Computed values

InSb-IV [Cmcm], +1.2% uniaxial strain along [001]
functional: r2SCAN-L
DOS within ~0.4 eV of EF: 0.408 states/eV per atom
elastic strain energy: -0.398 meV atom⁻¹
stress along the uniaxial loading direction (positive for tension): 0.335 GPa

Ta3Sb [Pm-3n]
functional: hybrid DFT (HSE06)
remark: without LO-TO splitting
highest phonon wavenumber at q = 0 (without LO–TO splitting): 216 cm-1

PbNb2GaSb2 [P-4m2], on the lattice of GeNb2GaSb2
functional: DFT (r2SCAN)
average distance from each atom to its closest neighbor: 2.764 Å
Pb-site bond length averaged over the 8 nearest neighbours: 2.740 Å

In5B2Sb7 [I-4m2]
functional: PET-OMat-S (machine-learned potential)
E_form: 0.22 eV per atom

Sm2SbO2 [I4/mmm]
functional: DFT-PBEsol
E_form: -2.46 eV per atom

Sn2PbSi5 [P-42m]
functional: SevenNet-0 (machine-learned potential)
min. optical phonon freq. at Γ (imag. as negative): 55.66 cm-1

Sr2Sb2O2S3 [C2/m]
functional: DFT (r2SCAN)
E_form: -1.72 eV per atom

Ni3S [Cmcm], +4.5% biaxial strain in the (001) plane
functional: WC
DOS within ~0.2 eV of EF: 1.181 states/eV per atom

BaSrAlNbO6 [F-43m]
functional: DFT-PBEsol
G_VRH: 109.2 GPa
VRH Young's modulus: 271.8 GPa
maximum phonon frequency at Γ (simulation cell): 796.2 cm-1
Poisson's ratio (Hill): 0.244
aggregate compressional wave velocity VP: 7.309 km s⁻¹
polycrystalline shear wave velocity: 4.252 km s⁻¹

double perovskite Ba2FeWO6 [Fm-3m]
functional: v2-sregTM
DOS within ~0.2 eV of EF: 0.257 states/eV per atom
spin polarisation of the electronic states near the Fermi level: -100 %
largest single-site spin moment (m_max): 3.709 μ_B
measured: Ba2FeWO6 (I4/m): ordered moment = 3.49 μB (for Fe, 10 K, neutron powder diffraction)

Cs2HfCl4Br2 [C2/m]
functional: DFT-PBEsol
static εr: 8.2

TiSb2Rh9 [P-3m1], on the lattice of TiV2Rh9
functional: DFT (r2SCAN)
min. optical phonon freq. at Γ (imag. as negative): 96.01 cm-1

In2Ga3BP6 [Pmm2]
functional: r2SCAN+D4
remark: doubtful: it includes the strain energy of another functional's geometry
E_form: -0.29 eV per atom

Ti2SiN [P63/mmc]
functional: DFT (r2SCAN)
DOS within ~0.2 eV of EF: 0.333 states/eV per atom

RbKHgO2 [I4mm]
functional: DFT-PBEsol
E_form: -1.09 eV per atom

PdTe2 [P-3m1], -1% uniaxial strain along [11-20]
functional: hybrid DFT (HSE06)
DOS within ~0.2 eV of EF: 0.378 states/eV per atom
average vF: 7.127 10⁵ m/s
elastic strain energy: 0.753 meV atom⁻¹
stress along the uniaxial loading direction (positive for tension): -0.933 GPa